Crystal & Symmetry & Case & Method & Remark & Result & observed \\
\hline
trigonal NbWS2Se2 & P3m1, #156 & neutral antisite S on the Se sublattice (next to 3 W), 24-atom supercell, elemental reference states & PET-OMat-S (machine-learned potential) & doubtful: it includes the strain energy of another functional's geometry & defect formation energy -0.42 eV & - \\
trigonal Mo2Co2NiSi4 & P3m1, #156 & - & PET-OMat-S (machine-learned potential) & - & elastic stiffness constant C44 35.76 GPa & - \\
La2GaAl2As & Imm2 & (010) surface, 4.3 Å film & r²SCAN & - & mean density of states in a window of roughly ±0.2 eV centred on EF 0.664 states/eV per atom & - \\
orthorhombic PtNiGe2 & Pmn2_1, #31 & - & GGA-PBE & - & DOS at the Fermi level 0.312 states/eV per atom & - \\
beta-Si3N4 & - & neutral vacancy on the Si sublattice, supercell of 28 atoms & LDA & doubtful: the moment doesn't fit the electron count, so bands are partly filled on this k-mesh & net μ_spin per cell 3.626 μ_B; maximum site-projected spin moment 0.862 μ_B & - \\
trigonal CdZnSeTe & P3m1, #156 & (11-20) surface, thickness t = 8.5 Å & GGA-PBEsol & - & mean nearest-neighbour distance 2.522 Å; vertical distance between the film's topmost and bottommost nuclei 7.449 Å; separation of the closest pair of atoms 2.396 Å & - \\
tetragonal SiS2 & - & (110) surface, thickness t = 9.5 Å & HSE06 & - & computed lowest direct bandgap 3.542 eV & - \\
rhombohedral MgZnO2 & R-3m, #166 & (10-10) surface, thickness t = 5.2 Å & GGA-PBEsol & - & mean nearest-neighbour distance 1.916 Å; vertical distance between the film's topmost and bottommost nuclei 6.137 Å; separation of the closest pair of atoms 1.755 Å & - \\
monoclinic KLiAg6Se4 & Cm, #8 & - & PET-OMAD-S (machine-learned potential) & - & bulk modulus B 27 GPa & - \\
tetragonal BaMn2As2 & I4/mmm, #139 & - & GGA-PBEsol & - & cell length a 4.004 Å; lattice constant c 13.02 Å & a = 4.154, c = 13.415 Å (tetragonal ThCr2Si2-type, 10 K, neutron powder diffraction) \\
Pb5S4Se & Immm & - & PET-OMat-S (machine-learned potential) & without LO-TO splitting & top zone-centre optical mode 216 1/cm & - \\
rhombohedral CaMgS2 & R-3m, #166 & (10-10) surface, thickness t = 4.5 Å & HSEsol & - & ionisation energy 5.70 eV & - \\